DFT results

Q: What does r2SCAN give for the (110) surface of Sr2CeO4 (Pbca)?
A: The E_surf is 0.9 J m⁻².

Task: estimate the r2SCAN+rVV10 result for (SF₃)(BF₄) (P6₃mc, No. 186).
Answer: cell volume per atom 15 Å³/atom
When (SF3)(BF4) (Pnma) is measured, the volume is 13.77 Å³/atom (diffraction).

Task: estimate the r2SCAN+rVV10 result for the (111) surface of Cs2SnTe4 (C2) (remark: perhaps lowered by a distortion).
Answer: E_surf 0.2 J m⁻²

Q: What does r2SCAN+U give for Cu2Ta3NbO11 (Cc)?
A: The calculated band-gap energy is 1.7 eV.

Q: What does TASK give for Ba₄HfTi₃O₁₂ (R3m, No. 160)?
A: The calculated band-gap energy is 3.0 eV.

Task: estimate the r2SCAN result for Nd₂LuGa₅O₁₂ (I4₁/acd, No. 142).
Answer: pressure dependence of the mean index of refraction d⟨n⟩/dP -0.75 10⁻³ per GPa, maximum stress-optic constant C 2.99 per TPa, max. AOFM for longitudinal acoustic waves 0.34 10⁻¹⁵ s³/kg and highest value of the Brillouin figure n⁷p²/(ρv) 2.1 10⁻⁹ m² s/kg

Q: What does the Boltzmann equation for a metal (r2SCAN, scaled by Ziman's formula, with PBEsol's spin-orbit correction) give for CaHfSb (P4/nmm) (spin-orbit: if heavy)?
A: The phonon-limited resistivity at 77 K from the Ziman formula (r2SCAN, including any spin-orbit correction) is 4.99 μΩ-cm.

Q: What does r2SCAN give for NiInO3 (P63/mmc)?
A: The G is 75 GPa and the modulus of elasticity is 199 GPa.

Task: estimate the Meep, on r2SCAN with the gap of HSE06 result for AgBiHfTiO6 (R3).
Answer: metalens zone efficiency at 532 nm 48 %

Task: estimate the r2SCAN result for the (0001) surface of Ca9In3O2 (P-3m1).
Answer: workfunction 3.7 eV

Task: estimate the r2SCAN result for YSb (P6̄m2, No. 187).
Answer: crystallographic density D_x 5.67 g cm⁻³, signed distance to the hull of all other phases (positive above) 266 meV per atom and electronic density of states at the Fermi level N(E_F) 0.06 per eV per atom
As measured, YSb (Fm-3m) has a density of 5.97 g/cm³ (298 K).

Task: estimate the r2SCAN result for the (111) face of Cu₆Zn₆Al (Fmm2, No. 42).
Answer: E_surf 1.4 J m⁻²

Q: What does rev-vdW-DF2 give for AlSi₈S (P3̄m1, No. 164)?
A: The energy barrier for interlayer sliding is 2.00 meV/Å² and the interlayer sliding barrier (at the harder gap if there are two) is 2.00 meV/Å².

Task: estimate the r2SCAN+rVV10 result for Rb₆In₃As₅ (Cmce, No. 64).
Answer: signed distance to the hull of all other phases (positive above) 23 meV per atom

Task: estimate the r2SCAN with the coupling to phonons result for Mg₂AlN₂ (P3̄m1, No. 164) (spin-orbit: if heavy).
Answer: r2SCAN electronic specific heat coefficient γ, including any spin-orbit correction 2.34 mJ/(mol K²)

Q: What does r2SCAN+U give for ScCm₇Mo₆O₃₀ (R3̄, No. 148) (temperature: 300) (remark: without scattering by spins)?
A: The largest principal value of the r2SCAN+U BTE lattice thermal conductivity tensor at 300 K is 1.46 W m⁻¹ K⁻¹, the κ_l,avg (300 K, isotopically pure, BTE, r²SCAN+U) is 1.36 W m⁻¹ K⁻¹, the BTE-calculated LTC along the a axis at 300 K using r2SCAN+U is 1.30 W m⁻¹ K⁻¹, the b-axis lattice thermal conductivity κ_l at T = 300 K from Boltzmann transport theory at the r²SCAN+U level is 1.30 W m⁻¹ K⁻¹ and the phonon thermal conductivity in the c direction at 300 K from the BTE with r2SCAN+U force constants is 1.46 W m⁻¹ K⁻¹.